Within HSE06 hybrid DFT, Li2FeAuAs2 (P-4m2) is found to have a calculated least direct gap of 1.14 eV. Within r2SCAN meta-GGA, KSc2F7 (Cmmm) is found to have a formation energy of -4.06 eV per atom. Within r2SCAN meta-GGA, SrCu2Sn2 (I4/mmm) is found to have a volume of 22.2 Å³ per atom. Within a learned potential, on a structure that the potential relaxed and DFT didn't, TiSi2N4 (P-3m1) is found to have a volume by a learned potential, on a structure that it relaxed and DFT didn't of 10.18 Å³ per atom, a formation energy by a learned potential, on a structure that it relaxed and DFT didn't of -1.219 eV per atom and an energy above rivals by a learned potential, on a structure that it relaxed and DFT didn't of 130 meV per atom. Within r2SCAN meta-GGA, lead(II) selenite (PbSeO3) (P4_1) is found to have a density of 6.86 g/cm³, an energy above competing phases of 16 meV/atom and a cohesive energy of 3.87 eV/atom. Experimentally, PbSeO3 (molybdomenite, monoclinic, P21/m) has a density of 7.12 g/cm³ (X-ray density). Within r2SCAN meta-GGA, Ni3Pt (R-3m) is found to have a net magnetic moment of 0.70 μB per atom. Experimentally, Ni0.75Pt0.25 (alloy) has a saturation moment per atom of 0.44 μB. Within r2SCAN meta-GGA, CuPaO3 (C2/m) is found to have a density of 6.57 g/cm³ and a cohesive energy of 6.45 eV/atom. Within r2SCAN meta-GGA, Ta2O3I4 (I4_132) is found to have a net magnetic moment of 0.00 μB per atom. Within r2SCAN+D4, niobium(IV) iodide (NbI4) (C2/m) is found to have a density of 5.36 g/cm³ and an energy above competing phases of -6 meV/atom. Experimentally, NbI4 (Cmc21) has a density of 5.6 g/cm³. Within r2SCAN meta-GGA, KSrP (F-43m) is found to have a formation energy of -0.84 eV per atom. Within r2SCAN meta-GGA, K2CuZnTe4 (I-4m2) is found to have a shear modulus of 9 GPa and a Young's modulus of 24 GPa. Within PBE0, calcite-type GaBO3 (R-3c) is found to have a band gap by PBE0 of 6.96 eV. YNiGe3 (Cmmm) was studied in r2SCAN meta-GGA, where its formation energy equals -0.61 eV per atom. MnCr2O2F4 (P4_2/mnm) was studied in r2SCAN+U, where its largest altermagnetic splitting equals 0.29 eV, its mean altermagnetic splitting equals 0.079 eV and its lead of the best altermagnetic order over the best other equals 4.2 meV per magnetic atom. BeGeN2 (Cm) was studied in HSE06 hybrid DFT, where its calculated band gap equals 4.66 eV. Measurements on BeGeN2 (Pmc21) find a band gap of 4.9 eV (powder, diffuse reflectance). Within r2SCAN meta-GGA, NiAuAl3 (P3m1) is found to have a net magnetic moment of 0.00 μB per atom. Within r2SCAN meta-GGA, Mn3PtBe (I4mm) is found to have a density of 9.16 g/cm³, a cohesive energy of 4.12 eV/atom and a states at Fermi level of 0.38 per eV per atom. Within r2SCAN meta-GGA, RbLi(NO3)2 (P1) is found to have a density of 2.44 g/cm³ and an energy above competing phases of 42 meV/atom. ahrensite (iron(II) orthosilicate) (element: Fe) was studied in r2SCAN, contact part, where its contact hyperfine field at Fe equals 27.0 T. Mn2Ni3AuIn2 (P-4m2) was studied in r2SCAN meta-GGA, where its net magnetic moment equals 1.18 μB per atom. MnS·H2O (Pmmn) was studied in r2SCAN+rVV10, where its net magnetic moment equals 0.00 μB per atom. K2AgCuF6 (C2/m) was studied in r2SCAN meta-GGA, where its density equals 4.15 g/cm³, its energy above competing phases equals -26 meV/atom and its cohesive energy equals 3.62 eV/atom. Pd9Cu7 (Pm-3m) was studied in r2SCAN meta-GGA, where its centre of the filled Cu d states equals -2.00 eV. Within r2SCAN linear response, Monte Carlo, Y2CuO4 (I4/mmm) is found to have a Néel temperature by linear response of 285 K. Within vdW-DF3-opt2, GeSiTe3 (C2/m) is found to have a density of 4.47 g/cm³. Within r2SCAN meta-GGA, PtBS (P2_1/c) is found to have a formation energy of -0.33 eV per atom. CsCu3S2 (P-3m1) was studied in r2SCAN+rVV10, where its density equals 4.09 g/cm³, its energy above competing phases equals 15 meV/atom and its cohesive energy equals 3.81 eV/atom. beta-silver tetraiodocadmate (I-4) was studied in r2SCAN+rVV10, where its density equals 5.45 g/cm³, its energy above competing phases equals 18 meV/atom and its cohesive energy equals 2.37 eV/atom. Sr3SnSe4 (P4/mmm) was studied in r2SCAN+rVV10, where its bulk modulus equals 49 GPa. Within HSE06 hybrid DFT, KLi2VS4 (I-42m) is found to have a calculated band gap of 2.30 eV. Within DFT (PBE), NbNiAs (Pnma) is found to have a shear modulus of 73 GPa and a Young's modulus of 194 GPa. Within r2SCAN meta-GGA, RuBeAl2 (Fm-3m) is found to have a density of 5.39 g/cm³, a cohesive energy of 4.62 eV/atom and a states at Fermi level of 0.48 per eV per atom.